Sr2Ta2O7 (Cmcm): calculated and measured properties

Band gap: calculated: WC 2.85 eV; GW (G₀W₀@PBEsol) 4.66 eV; DFT (PBEsol) 2.87 eV; MS1 3.26 eV; rVV10 3.08 eV; MN15-L 3.74 eV; G₀W₀@r2SCAN 5.05 eV; HSE06 hybrid DFT 4.46 eV; GW (G₀W₀@r2SCAN) 5.07 eV; r2SCAN meta-GGA 3.48 eV; optB88-vdW 2.96 eV; TASK 4.02 eV; AM05 2.89 eV; r2SCAN+SOC 3.44 eV | lab: 4.6 eV; 4.55 eV (powder); 4.5 eV